DFT results

FeGe₂ (#136) | GW (G0W0 from HSE06) | computed electronic band gap: 0.9 eV [expt.: FeGe2 (I4/mcm): band gap = 0 eV (metallic, no gap)]
ordered Ca₂MgSb₀.₅As₀.₅Bi (#8) | r2SCAN | electron effective mass: 0.32 m₀
AlGa5Te6 (Cm) | HSE06+D3(BJ) (remark: doubtful: it includes the strain energy of another functional's geometry) | mixing enthalpy with respect to C2/m GaTe and C2/m AlTe: -2.140 meV atom⁻¹
SnCSi (#156) | PBEsol | average DOS within approximately ±0.2 eV of the Fermi level: 0.379 states/eV per atom
Ir₂PdZn₄ (#139) | PBEsol | bulk modulus B: 175 GPa
Li₂CdSnS₄ (#121), -1.5% equibiaxial strain in (001) | PBEsol | volume per atom: 22 Å³ per atom [expt.: unstrained Li2CdSnS4 (Pmn21): volume = 22.48 Å³/atom (296 K, diffraction)]
MgAl₂HfO₆ (#146), with the lattice vectors of MgGa₂HfO₆ | PBEsol | lowest optical phonon frequency at Γ (imaginary shown as negative): 174.2 cm-1
Cs₃SeO₄H (#215) | PBEsol | ΔHf: -1.2 eV/atom
In₂Sn₂BiSb (#115) | HSE06 | average DOS within approximately ±0.4 eV of the Fermi level: 0.400 states/eV per atom
Ag₃TiF₇ (#8), with the lattice vectors of Ag₃HfF₇ | PBEsol (remark: without LO-TO splitting) | maximum zone-center phonon frequency (no LO-TO splitting): 538 cm-1
La₂Hf₂O₇ (#12) | r2SCAN | volume per atom: 18 Å³ per atom
SrAu3Zn2 (P6/mmm) | rMS-RPBEl | average DOS within approximately ±0.2 eV of the Fermi level: 0.374 states/eV per atom
Ba₃HfTi₂O₉ (#164) | MACE-MPA-0 (machine-learned potential) | elastic stiffness c44: 94.66 GPa | largest normal-mode wavenumber at the simulation cell's Brillouin-zone center: 744.6 cm-1 | νH: 0.248 | polycrystalline longitudinal sound velocity: 6.629 km/s | polycrystalline shear wave velocity: 3.836 km/s | θD from the mean sound velocity: 530.1 K
Ga₃AlBN₅ (#160) | r2SCAN | lowest optical phonon frequency at Γ (imaginary shown as negative): 92.08 cm-1
B2 TiRu, -4.5% [111] uniaxial strain, lateral dimensions fixed | HSE06 | computed electronic band gap: 0.0 eV [expt.: unstrained TiRu (B2, Pm-3m): band gap = 0 eV (a metal, no gap)]
periclase (MgO), +1.2% equibiaxial strain in (110) | PET-OMat-S (machine-learned potential) | strain energy per atom: 3.033 meV atom⁻¹ | mean in-plane stress σ∥ (positive = tensile): 4.147 GPa
CdSiPAs (#24) | mBEEF | ΔHf: -0.2 eV/atom
Fr₂Rb₂Cu₃AgTe₄ (#8) | r2SCAN | ΔHf: -0.7 eV/atom
TaIrZn (Imm2) | PBEsol | bulk modulus B: 238 GPa
ordered Pb₂CdSe₂.₅Te₀.₅ (#164) | HSE06 | volume per atom: 28 Å³ per atom
NaIrS₂ (#166) | PET-OMAD-S (machine-learned potential) (remark: without LO-TO splitting) | maximum zone-center phonon frequency (no LO-TO splitting): 342 cm-1
HfGe (#63) | MS2 | ΔHf: -0.7 eV/atom
HfVTi₂S₈ (#156) | rVV10 | volume per atom: 20 Å³ per atom
Nb₆InSn (#200), ε_[001] = -2%, uniaxial | r2SCAN | density: 8.834 g/cm^3 | mean distance to the closest neighbouring atom: 2.681 Å | shortest bond length from Sn to its first coordination sphere: 2.935 Å | d_max from Sn to its first coordination shell: 2.968 Å | mean strain normal to the load axis: 0.770 %